Relaxed structures from a DFT study of W on In's site in InSb (F-43m)

They can include metastable forms and reference structures, such as a clean host or a free molecule. Learned potentials proposed many of the starting structures, and made any amorphous part.

A periodic cell (In26Sb27W, charge +1, net moment 2 μB), relaxed in HSE06 with forces of up to 0.12 eV/Å left:
54
Lattice="9.7811 0 -9.7811 0 9.7811 -9.7811 9.7811 9.7811 0" pbc="T T T"
Sb 11.289 11.313 -18.059
Sb 17.981 17.996 -17.985
Sb 14.665 14.66 -17.927
In 13.035 9.8 -16.308
Sb 11.42 8.165 -14.665
Sb 8.158 11.407 -14.654
Sb 14.674 11.45 -14.67
Sb 11.416 14.661 -14.679
Sb 17.93 14.665 -14.663
Sb 14.67 17.929 -14.672
In 6.519 6.522 -13.038
In 9.783 9.772 -13.028
In 16.312 9.796 -13.031
In 13.028 13.043 -13.024
Sb 11.412 4.909 -11.411
Sb 8.149 8.143 -11.414
Sb 14.666 8.164 -11.416
Sb 4.913 11.408 -11.404
Sb 11.407 11.405 -11.41
Sb 8.162 14.666 -11.402
Sb 14.676 14.663 -11.411
Sb 11.364 17.998 -11.353
Sb 18.047 11.325 -11.29
In 9.781 6.532 -9.781
In 6.537 9.772 -9.779
In 13.026 9.771 -9.783
In 9.781 13.025 -9.78
W 9.774 19.486 -9.785
In 6.525 3.26 -9.744
In 3.272 6.525 -9.747
Sb 8.15 4.909 -8.15
Sb 8.153 11.405 -8.152
Sb 14.647 11.407 -8.159
Sb 11.399 14.665 -8.159
Sb 11.411 8.143 -8.15
Sb 4.9 8.166 -8.141
In 6.512 0.046 -6.513
In 3.258 3.278 -6.519
In 9.752 3.258 -6.529
In 0.025 6.528 -6.508
In 6.513 6.526 -6.506
In 13.041 6.521 -6.522
In 9.779 9.771 -6.533
In 6.54 13.045 -6.532
Sb 4.89 4.887 -4.891
Sb 8.147 8.163 -4.893
Sb 11.402 11.406 -4.91
In 3.27 0.046 -3.266
In 0.033 3.26 -3.252
In 6.525 3.278 -3.26
In 3.274 6.526 -3.268
In 9.766 6.524 -3.267
In 3.255 3.258 -0.032
In 6.512 6.522 -0.023

A periodic cell (In26Sb27W, net moment 3 μB), relaxed in HSE06:
54
Lattice="9.7811 0 -9.7811 0 9.7811 -9.7811 9.7811 9.7811 0" pbc="T T T"
Sb 11.381 11.302 -17.952
Sb 18.022 18.018 -18.03
Sb 14.668 14.674 -17.939
In 9.783 6.55 -16.313
In 9.789 13.023 -16.308
In 16.306 13.054 -16.306
In 13.044 16.301 -16.3
Sb 11.418 8.15 -14.664
Sb 8.154 11.411 -14.665
Sb 14.67 11.441 -14.671
Sb 11.408 14.674 -14.672
Sb 17.94 14.674 -14.669
Sb 14.672 17.944 -14.671
In 9.785 9.779 -13.037
In 13.038 13.054 -13.032
In 16.299 16.299 -13.041
Sb 11.408 4.874 -11.406
Sb 8.152 8.147 -11.41
Sb 14.668 8.151 -11.417
Sb 17.969 11.279 -11.381
Sb 4.893 11.41 -11.407
Sb 11.409 11.414 -11.408
Sb 8.15 14.68 -11.414
Sb 14.675 14.673 -11.396
Sb 11.31 18.017 -11.327
W 9.789 0.051 -9.775
In 9.782 6.514 -9.78
In 16.315 6.544 -9.78
In 3.242 6.552 -9.776
In 6.525 9.778 -9.777
In 13.039 9.777 -9.784
In 3.247 13.017 -9.771
In 9.778 13.049 -9.782
In 16.324 13.01 -9.784
Sb 8.156 4.874 -8.154
Sb 11.409 8.148 -8.152
Sb 8.151 11.414 -8.153
Sb 14.666 11.409 -8.154
Sb 11.409 14.678 -8.151
Sb 4.895 8.152 -8.145
In 6.545 0.014 -6.541
In 3.261 3.269 -6.522
In 6.524 6.512 -6.525
In 3.288 9.779 -6.49
In 9.777 9.778 -6.523
Sb 4.89 4.889 -4.89
Sb 8.143 8.15 -4.897
Sb 11.408 11.411 -4.898
In 6.521 3.267 -3.257
In 3.259 6.512 -3.253
In 9.783 6.543 -3.253
In 6.494 9.78 -3.29
In 3.238 0.015 -3.239
In 9.778 13.017 -3.244

A periodic cell (In26Sb27W, charge +3), relaxed in HSE06 with forces of up to 0.13 eV/Å left:
54
Lattice="9.7811 0 -9.7811 0 9.7811 -9.7811 9.7811 9.7811 0" pbc="T T T"
Sb 11.245 11.262 -18.112
Sb 18.007 18.019 -18.013
Sb 14.681 14.682 -17.904
Sb 11.41 8.164 -14.652
Sb 14.675 11.494 -14.666
Sb 11.44 14.686 -14.661
Sb 17.914 14.681 -14.672
Sb 14.672 17.919 -14.671
Sb 8.172 11.382 -14.643
In 6.524 6.533 -13.034
In 9.79 9.761 -13.006
In 13.013 13.044 -13.005
Sb 11.397 4.924 -11.402
Sb 8.146 8.146 -11.414
Sb 14.65 8.162 -11.414
Sb 4.921 11.384 -11.391
Sb 11.406 11.4 -11.41
Sb 8.166 14.636 -11.398
Sb 14.668 14.679 -11.427
Sb 18.083 11.284 -11.251
Sb 11.345 18.024 -11.322
In 9.777 6.555 -9.784
In 6.556 9.764 -9.77
In 13.003 9.758 -9.794
In 9.778 12.996 -9.783
W 9.773 19.496 -9.788
In 6.477 3.308 -9.703
In 3.284 6.503 -9.706
Sb 8.161 4.922 -8.162
Sb 11.409 8.143 -8.152
Sb 8.154 11.4 -8.152
Sb 14.638 11.376 -8.175
Sb 11.392 14.632 -8.168
Sb 4.913 8.165 -8.148
In 9.769 9.757 -6.556
In 6.492 0.071 -6.49
In 3.272 3.27 -6.51
In 9.711 3.323 -6.465
In 0.065 6.506 -6.499
In 6.505 6.518 -6.498
In 13.037 6.541 -6.527
In 3.305 9.756 -6.474
In 6.557 13.044 -6.545
Sb 4.888 4.879 -4.892
Sb 8.149 8.162 -4.906
Sb 11.387 11.379 -4.923
In 3.292 0.073 -3.291
In 0.073 3.307 -3.302
In 6.512 3.275 -3.272
In 3.278 6.519 -3.279
In 9.723 6.514 -3.273
In 6.49 9.76 -3.288
In 3.315 3.326 -0.077
In 6.502 6.507 -0.068

A periodic cell (In26Sb27W, charge -1, net moment 2 μB), relaxed in HSE06:
54
Lattice="9.7811 0 -9.7811 0 9.7811 -9.7811 9.7811 9.7811 0" pbc="T T T"
In 16.343 16.326 -19.539
Sb 18.132 18.016 -18.123
Sb 11.373 11.339 -17.938
Sb 14.669 14.684 -17.936
In 16.39 19.48 -16.392
In 9.785 13.036 -16.285
In 16.301 13.053 -16.304
In 13.065 16.315 -16.279
Sb 11.414 8.146 -14.668
Sb 8.132 11.396 -14.69
Sb 14.669 11.425 -14.673
Sb 11.415 14.689 -14.664
Sb 17.933 14.687 -14.676
Sb 14.674 17.993 -14.671
In 16.289 9.785 -13.055
In 16.279 16.313 -13.059
In 13.042 6.519 -13.028
In 9.778 9.789 -13.049
In 6.512 13.022 -13.046
In 13.044 13.052 -13.035
In 9.79 16.324 -13.012
In 12.951 19.48 -12.958
Sb 11.412 4.876 -11.403
Sb 8.148 8.148 -11.415
Sb 14.679 8.147 -11.405
Sb 17.983 11.312 -11.392
Sb 4.866 11.395 -11.427
Sb 11.41 11.413 -11.409
Sb 8.134 14.666 -11.427
Sb 14.674 14.682 -11.399
Sb 11.204 18.02 -11.23
W 9.79 0.128 -9.772
In 9.782 6.517 -9.777
In 6.512 9.786 -9.786
In 13.051 9.787 -9.776
In 3.257 13.013 -9.764
In 16.316 13.006 -9.796
In 9.778 13.058 -9.782
In 12.995 16.333 -9.801
Sb 8.15 4.874 -8.155
Sb 4.884 8.145 -8.157
Sb 8.149 11.412 -8.154
Sb 11.414 8.15 -8.145
Sb 14.692 11.399 -8.137
Sb 11.423 14.665 -8.14
In 9.777 16.327 -6.552
In 3.27 3.246 -6.515
In 6.523 6.519 -6.529
In 3.273 9.78 -6.507
In 9.783 9.789 -6.511
Sb 4.89 4.891 -4.89
Sb 8.147 8.147 -4.891
Sb 11.426 11.401 -4.875
In 9.779 13.029 -3.264

A periodic cell (In26Sb27W, charge -3), relaxed in HSE06 with forces of up to 0.10 eV/Å left:
54
Lattice="9.7811 0 -9.7811 0 9.7811 -9.7811 9.7811 9.7811 0" pbc="T T T"
In 13.035 13.013 -19.505
In 16.384 16.358 -19.495
Sb 18.182 18.139 -18.216
Sb 11.414 11.308 -17.904
Sb 14.68 14.698 -17.936
In 19.468 16.361 -16.404
In 16.407 19.449 -16.418
In 9.82 13.021 -16.293
In 16.293 13.067 -16.288
In 13.083 16.313 -16.268
Sb 11.385 8.107 -14.689
Sb 8.125 11.398 -14.703
Sb 14.665 11.42 -14.675
Sb 11.421 14.693 -14.667
Sb 17.945 14.69 -14.667
Sb 14.675 18.022 -14.669
In 9.781 9.79 -13.063
In 16.26 16.299 -13.076
In 13.022 6.51 -13.021
In 6.519 13.016 -13.03
In 19.49 12.973 -13.02
In 13.059 13.066 -13.041
In 9.853 16.35 -12.973
In 12.927 19.448 -12.937
Sb 11.397 4.839 -11.413
Sb 8.143 8.142 -11.42
Sb 14.687 8.125 -11.404
Sb 18 11.199 -11.362
Sb 4.848 11.398 -11.424
Sb 11.415 11.414 -11.411
Sb 8.135 14.685 -11.432
Sb 14.675 14.693 -11.384
Sb 11.118 18.136 -11.174
In 16.335 12.964 -9.867
In 12.93 16.368 -9.872
In 9.78 6.498 -9.78
In 6.5 9.789 -9.781
In 13.069 9.788 -9.773
In 9.783 13.079 -9.777
W 9.83 0.225 -9.736
Sb 8.143 4.838 -8.168
Sb 4.869 8.11 -8.177
Sb 11.414 8.143 -8.145
Sb 8.149 11.414 -8.145
Sb 14.71 11.408 -8.137
Sb 11.43 14.69 -8.13
In 6.537 6.51 -6.543
In 3.292 9.738 -6.484
In 9.788 9.79 -6.49
In 13.044 13.024 -6.527
Sb 4.892 4.887 -4.889
Sb 8.157 8.121 -4.877
Sb 11.435 11.409 -4.859
In 6.499 9.777 -3.286

A periodic cell (In26Sb27W, charge -2, net moment 1 μB), relaxed in HSE06:
54
Lattice="9.7811 0 -9.7811 0 9.7811 -9.7811 9.7811 9.7811 0" pbc="T T T"
In 13.027 13.006 -19.523
In 16.355 16.326 -19.528
Sb 18.113 18.041 -18.116
Sb 11.371 11.311 -17.955
Sb 14.673 14.679 -17.938
In 19.529 16.328 -16.351
In 16.375 19.469 -16.375
In 9.811 13.013 -16.304
In 16.299 13.05 -16.296
In 13.07 16.305 -16.275
Sb 11.406 8.135 -14.676
Sb 8.13 11.399 -14.691
Sb 14.671 11.417 -14.666
Sb 11.41 14.68 -14.668
Sb 17.94 14.679 -14.667
Sb 14.66 17.997 -14.654
In 9.779 9.788 -13.053
In 16.274 16.302 -13.06
In 13.036 6.519 -13.026
In 6.508 13.011 -13.036
In 19.53 13.002 -13.022
In 13.054 13.062 -13.036
In 9.829 16.331 -12.987
In 12.928 19.465 -12.939
Sb 11.411 4.866 -11.408
Sb 8.147 8.144 -11.413
Sb 14.684 8.14 -11.404
Sb 18.004 11.271 -11.357
Sb 4.855 11.39 -11.42
Sb 11.413 11.414 -11.408
Sb 8.134 14.663 -11.429
Sb 14.671 14.687 -11.382
Sb 11.155 18.076 -11.196
In 9.78 6.505 -9.774
In 6.5 9.777 -9.78
In 13.058 9.786 -9.772
In 16.329 12.99 -9.831
In 9.775 13.06 -9.775
In 12.955 16.352 -9.837
W 9.774 0.119 -9.738
Sb 8.145 4.861 -8.151
Sb 4.872 8.125 -8.16
Sb 11.415 8.145 -8.143
Sb 8.146 11.402 -8.149
Sb 14.7 11.402 -8.136
Sb 11.424 14.665 -8.135
In 6.525 6.513 -6.532
In 3.274 9.774 -6.51
In 9.782 9.781 -6.497
In 13.048 13.018 -6.517
Sb 4.888 4.884 -4.886
Sb 8.153 8.126 -4.882
Sb 11.425 11.401 -4.867
In 6.526 9.782 -3.266

A periodic cell (In26Sb27W, charge +1, net moment 2 μB), relaxed in DD-RSH-CAM:
54
Lattice="9.7811 0 -9.7811 0 9.7811 -9.7811 9.7811 9.7811 0" pbc="T T T"
Sb 11.289 11.313 -18.059
Sb 17.981 17.996 -17.985
Sb 14.665 14.66 -17.927
In 13.035 9.8 -16.308
Sb 11.42 8.165 -14.665
Sb 8.158 11.407 -14.654
Sb 14.674 11.45 -14.67
Sb 11.416 14.661 -14.679
Sb 17.93 14.665 -14.663
Sb 14.67 17.929 -14.672
In 6.519 6.522 -13.038
In 9.783 9.772 -13.028
In 16.312 9.796 -13.031
In 13.028 13.043 -13.024
Sb 11.412 4.909 -11.411
Sb 8.149 8.143 -11.414
Sb 14.666 8.164 -11.416
Sb 4.913 11.408 -11.404
Sb 11.407 11.405 -11.41
Sb 8.162 14.666 -11.402
Sb 14.676 14.663 -11.411
Sb 11.364 17.998 -11.353
Sb 18.047 11.325 -11.29
In 9.781 6.532 -9.781
In 6.537 9.772 -9.779
In 13.026 9.771 -9.783
In 9.781 13.025 -9.78
W 9.774 19.486 -9.785
In 6.525 3.26 -9.744
In 3.272 6.525 -9.747
Sb 8.15 4.909 -8.15
Sb 8.153 11.405 -8.152
Sb 14.647 11.407 -8.159
Sb 11.399 14.665 -8.159
Sb 11.411 8.143 -8.15
Sb 4.9 8.166 -8.141
In 6.512 0.046 -6.513
In 3.258 3.278 -6.519
In 9.752 3.258 -6.529
In 0.025 6.528 -6.508
In 6.513 6.526 -6.506
In 13.041 6.521 -6.522
In 9.779 9.771 -6.533
In 6.54 13.045 -6.532
Sb 4.89 4.887 -4.891
Sb 8.147 8.163 -4.893
Sb 11.402 11.406 -4.91
In 3.27 0.046 -3.266
In 0.033 3.26 -3.252
In 6.525 3.278 -3.26
In 3.274 6.526 -3.268
In 9.766 6.524 -3.267
In 3.255 3.258 -0.032
In 6.512 6.522 -0.023

A periodic cell (In26Sb27W, net moment 3 μB), relaxed in DD-RSH-CAM:
54
Lattice="9.7811 0 -9.7811 0 9.7811 -9.7811 9.7811 9.7811 0" pbc="T T T"
In 13.025 13.014 -19.549
Sb 11.382 11.298 -17.951
Sb 18.023 18.02 -18.032
Sb 14.668 14.674 -17.941
In 9.781 6.551 -16.315
In 13.07 9.782 -16.27
In 9.793 13.021 -16.31
In 16.307 13.055 -16.306
In 13.045 16.301 -16.299
Sb 11.418 8.15 -14.665
Sb 8.154 11.412 -14.666
Sb 14.67 11.444 -14.671
Sb 11.407 14.674 -14.672
Sb 17.942 14.674 -14.669
Sb 14.672 17.946 -14.671
In 9.785 9.778 -13.037
In 13.037 13.055 -13.031
In 16.298 16.299 -13.041
Sb 11.408 4.872 -11.405
Sb 8.152 8.146 -11.41
Sb 14.669 8.151 -11.417
Sb 17.969 11.274 -11.382
Sb 4.893 11.41 -11.407
Sb 11.408 11.414 -11.408
Sb 8.15 14.681 -11.414
Sb 14.675 14.673 -11.394
Sb 11.308 18.02 -11.325
W 9.79 0.053 -9.774
In 9.782 6.513 -9.78
In 16.316 6.545 -9.778
In 3.24 6.554 -9.778
In 6.524 9.778 -9.777
In 13.039 9.777 -9.785
In 9.778 13.049 -9.782
In 16.327 13.007 -9.787
Sb 8.156 4.872 -8.154
Sb 11.409 8.148 -8.152
Sb 8.151 11.414 -8.153
Sb 14.667 11.409 -8.154
Sb 11.409 14.679 -8.151
Sb 4.894 8.152 -8.144
In 6.547 0.012 -6.543
In 3.262 3.269 -6.522
In 6.525 6.512 -6.526
In 9.777 9.778 -6.523
Sb 4.89 4.89 -4.89
Sb 8.143 8.15 -4.896
Sb 11.408 11.412 -4.897
In 6.521 3.267 -3.257
In 3.258 6.512 -3.253
In 9.785 6.544 -3.253
In 6.492 9.783 -3.291
In 3.236 0.013 -3.238
In 9.774 13.014 -3.241

A periodic cell (In26Sb27W, charge +3), relaxed in DD-RSH-CAM:
54
Lattice="9.7811 0 -9.7811 0 9.7811 -9.7811 9.7811 9.7811 0" pbc="T T T"
Sb 11.241 11.26 -18.117
Sb 18.011 18.023 -18.017
Sb 14.68 14.681 -17.905
Sb 11.412 8.165 -14.656
Sb 14.675 11.496 -14.666
Sb 11.438 14.685 -14.662
Sb 17.916 14.681 -14.671
Sb 14.672 17.922 -14.671
Sb 8.175 11.382 -14.644
In 6.522 6.532 -13.035
In 9.79 9.761 -13.006
In 13.013 13.046 -13.005
Sb 11.397 4.921 -11.402
Sb 8.144 8.145 -11.415
Sb 14.654 8.163 -11.416
Sb 4.92 11.383 -11.389
Sb 11.407 11.4 -11.41
Sb 8.166 14.636 -11.399
Sb 14.669 14.678 -11.425
Sb 11.341 18.029 -11.318
Sb 18.087 11.282 -11.246
In 9.776 6.554 -9.784
In 6.555 9.764 -9.769
In 13.003 9.757 -9.795
In 9.777 12.996 -9.783
W 9.773 19.493 -9.788
In 6.483 3.303 -9.709
In 3.28 6.507 -9.71
Sb 8.162 4.92 -8.162
Sb 11.41 8.141 -8.152
Sb 8.153 11.4 -8.152
Sb 14.639 11.375 -8.177
Sb 11.391 14.632 -8.168
Sb 4.909 8.166 -8.147
In 9.768 9.756 -6.555
In 6.496 0.067 -6.494
In 3.272 3.268 -6.511
In 9.719 3.317 -6.472
In 0.061 6.51 -6.503
In 6.506 6.519 -6.499
In 13.038 6.54 -6.526
In 3.3 9.767 -6.479
In 6.558 13.046 -6.545
Sb 4.888 4.879 -4.892
Sb 8.148 8.163 -4.903
Sb 11.385 11.378 -4.922
In 3.288 0.07 -3.288
In 0.066 3.301 -3.296
In 6.512 3.273 -3.272
In 3.277 6.519 -3.277
In 9.728 6.518 -3.269
In 6.495 9.77 -3.284
In 3.309 3.32 -0.069
In 6.505 6.51 -0.063

A periodic cell (In26Sb27W, charge +3, net moment 2 μB), relaxed in DD-RSH-CAM:
54
Lattice="9.7811 0 -9.7811 0 9.7811 -9.7811 9.7811 9.7811 0" pbc="T T T"
Sb 11.308 11.324 -18.044
Sb 17.987 17.993 -17.988
Sb 14.67 14.65 -17.934
In 13.028 9.813 -16.313
In 13.049 16.313 -16.295
Sb 11.415 8.148 -14.671
Sb 8.15 11.401 -14.665
Sb 14.671 11.421 -14.672
Sb 11.412 14.654 -14.67
Sb 17.937 14.654 -14.668
Sb 14.674 17.932 -14.669
In 9.774 9.794 -13.04
In 16.314 9.814 -13.029
In 13.031 13.06 -13.024
In 16.297 16.305 -13.045
Sb 11.41 4.904 -11.415
Sb 8.142 8.129 -11.417
Sb 14.672 8.146 -11.416
Sb 4.902 11.406 -11.416
Sb 11.406 11.382 -11.409
Sb 8.157 14.652 -11.409
Sb 14.675 14.652 -11.402
Sb 18.027 11.336 -11.308
Sb 11.367 17.996 -11.344
In 3.265 6.527 -9.752
In 9.778 6.545 -9.783
In 6.52 9.798 -9.787
In 13.04 9.795 -9.775
In 9.78 13.049 -9.781
W 9.773 19.506 -9.787
In 6.526 3.266 -9.743
Sb 8.154 11.382 -8.154
Sb 11.404 14.65 -8.154
Sb 8.152 4.902 -8.147
Sb 4.893 8.15 -8.143
Sb 11.416 8.123 -8.147
Sb 14.658 11.4 -8.146
In 6.518 0.024 -6.52
In 3.256 3.274 -6.518
In 9.757 3.272 -6.522
In 0.021 6.53 -6.52
In 6.516 6.536 -6.511
In 9.786 9.793 -6.521
In 6.536 13.06 -6.53
Sb 4.888 4.881 -4.893
Sb 8.149 8.144 -4.887
Sb 11.412 11.397 -4.899
In 3.265 0.025 -3.26
In 0.031 3.265 -3.256
In 6.524 3.282 -3.265
In 3.268 6.537 -3.267
In 9.77 6.538 -3.253
In 3.254 3.272 -0.032
In 6.521 6.531 -0.017

A periodic cell (In26Sb27W, charge -1, net moment 4 μB), relaxed in DD-RSH-CAM:
54
Lattice="9.7811 0 -9.7811 0 9.7811 -9.7811 9.7811 9.7811 0" pbc="T T T"
In 16.344 16.326 -19.536
Sb 18.141 18.017 -18.133
Sb 11.376 11.337 -17.934
Sb 14.667 14.684 -17.936
In 16.396 19.473 -16.398
In 9.787 13.034 -16.285
In 16.301 13.053 -16.305
In 13.067 16.318 -16.278
In 19.555 16.329 -16.334
Sb 11.413 8.145 -14.669
Sb 8.129 11.395 -14.693
Sb 14.669 11.428 -14.673
Sb 11.416 14.69 -14.666
Sb 17.934 14.688 -14.674
Sb 14.674 18.001 -14.671
In 16.287 9.785 -13.057
In 16.277 16.315 -13.061
In 13.041 6.519 -13.027
In 9.777 9.789 -13.05
In 6.511 13.021 -13.046
In 13.044 13.053 -13.034
In 9.793 16.324 -13.011
In 12.945 19.473 -12.952
Sb 11.412 4.874 -11.403
Sb 8.148 8.147 -11.415
Sb 14.681 8.146 -11.404
Sb 17.98 11.309 -11.395
Sb 4.864 11.393 -11.43
Sb 11.409 11.412 -11.408
Sb 8.133 14.668 -11.428
Sb 14.676 14.683 -11.398
Sb 11.195 18.021 -11.221
W 9.791 0.14 -9.771
In 9.782 6.517 -9.777
In 6.511 9.786 -9.787
In 13.051 9.787 -9.775
In 3.256 13.01 -9.762
In 16.318 13.003 -9.798
In 9.778 13.06 -9.783
In 12.993 16.334 -9.804
Sb 8.15 4.872 -8.155
Sb 4.883 8.145 -8.158
Sb 8.15 11.412 -8.154
Sb 11.415 8.149 -8.145
Sb 14.695 11.397 -8.135
Sb 11.424 14.667 -8.139
In 3.27 3.246 -6.515
In 6.523 6.519 -6.53
In 3.275 9.78 -6.505
In 9.784 9.789 -6.51
Sb 4.89 4.892 -4.889
Sb 8.148 8.146 -4.89
Sb 11.429 11.399 -4.872
In 9.778 13.027 -3.262

A periodic cell (In26Sb27W, charge -3), relaxed in DD-RSH-CAM with forces of up to 0.12 eV/Å left:
54
Lattice="9.7811 0 -9.7811 0 9.7811 -9.7811 9.7811 9.7811 0" pbc="T T T"
In 13.035 13.013 -19.505
In 16.384 16.358 -19.495
Sb 18.182 18.139 -18.216
Sb 11.414 11.308 -17.904
Sb 14.68 14.698 -17.936
In 19.468 16.361 -16.404
In 16.407 19.449 -16.418
In 9.82 13.021 -16.293
In 16.293 13.067 -16.288
In 13.083 16.313 -16.268
Sb 11.385 8.107 -14.689
Sb 8.125 11.398 -14.703
Sb 14.665 11.42 -14.675
Sb 11.421 14.693 -14.667
Sb 17.945 14.69 -14.667
Sb 14.675 18.022 -14.669
In 9.781 9.79 -13.063
In 16.26 16.299 -13.076
In 13.022 6.51 -13.021
In 6.519 13.016 -13.03
In 19.49 12.973 -13.02
In 13.059 13.066 -13.041
In 9.853 16.35 -12.973
In 12.927 19.448 -12.937
Sb 11.397 4.839 -11.413
Sb 8.143 8.142 -11.42
Sb 14.687 8.125 -11.404
Sb 18 11.199 -11.362
Sb 4.848 11.398 -11.424
Sb 11.415 11.414 -11.411
Sb 8.135 14.685 -11.432
Sb 14.675 14.693 -11.384
Sb 11.118 18.136 -11.174
In 16.335 12.964 -9.867
In 12.93 16.368 -9.872
In 9.78 6.498 -9.78
In 6.5 9.789 -9.781
In 13.069 9.788 -9.773
In 9.783 13.079 -9.777
W 9.83 0.225 -9.736
Sb 8.143 4.838 -8.168
Sb 4.869 8.11 -8.177
Sb 11.414 8.143 -8.145
Sb 8.149 11.414 -8.145
Sb 14.71 11.408 -8.137
Sb 11.43 14.69 -8.13
In 6.537 6.51 -6.543
In 3.292 9.738 -6.484
In 9.788 9.79 -6.49
In 13.044 13.024 -6.527
Sb 4.892 4.887 -4.889
Sb 8.157 8.121 -4.877
Sb 11.435 11.409 -4.859
In 6.499 9.777 -3.286

A periodic cell (In26Sb27W, charge -2, net moment 1 μB), relaxed in DD-RSH-CAM:
54
Lattice="9.7811 0 -9.7811 0 9.7811 -9.7811 9.7811 9.7811 0" pbc="T T T"
In 13.025 13.003 -19.52
In 16.357 16.327 -19.526
Sb 18.116 18.044 -18.12
Sb 11.369 11.306 -17.957
Sb 14.673 14.68 -17.94
In 19.526 16.329 -16.353
In 16.377 19.466 -16.377
In 9.814 13.011 -16.306
In 16.3 13.051 -16.297
In 13.071 16.306 -16.274
Sb 11.405 8.134 -14.678
Sb 8.129 11.398 -14.693
Sb 14.671 11.419 -14.666
Sb 11.409 14.68 -14.669
Sb 17.942 14.679 -14.667
Sb 14.659 18.001 -14.653
In 9.778 9.788 -13.054
In 16.274 16.303 -13.061
In 13.035 6.52 -13.025
In 6.507 13.01 -13.037
In 19.526 12.999 -13.019
In 13.054 13.063 -13.035
In 9.832 16.331 -12.987
In 12.924 19.461 -12.935
Sb 11.411 4.864 -11.408
Sb 8.148 8.144 -11.414
Sb 14.686 8.14 -11.404
Sb 18.007 11.265 -11.355
Sb 4.852 11.389 -11.421
Sb 11.412 11.414 -11.407
Sb 8.133 14.665 -11.431
Sb 14.671 14.689 -11.38
Sb 11.151 18.078 -11.193
In 9.78 6.503 -9.774
In 6.498 9.777 -9.78
In 13.059 9.786 -9.772
In 16.332 12.987 -9.834
In 9.775 13.062 -9.775
In 12.953 16.353 -9.84
W 9.775 0.124 -9.736
Sb 8.145 4.858 -8.152
Sb 4.87 8.123 -8.161
Sb 11.415 8.145 -8.143
Sb 8.147 11.401 -8.149
Sb 14.703 11.401 -8.135
Sb 11.426 14.667 -8.134
In 6.526 6.513 -6.533
In 3.274 9.776 -6.511
In 9.783 9.781 -6.496
In 13.049 13.017 -6.516
Sb 4.888 4.886 -4.886
Sb 8.153 8.125 -4.88
Sb 11.426 11.401 -4.864
In 6.526 9.785 -3.266
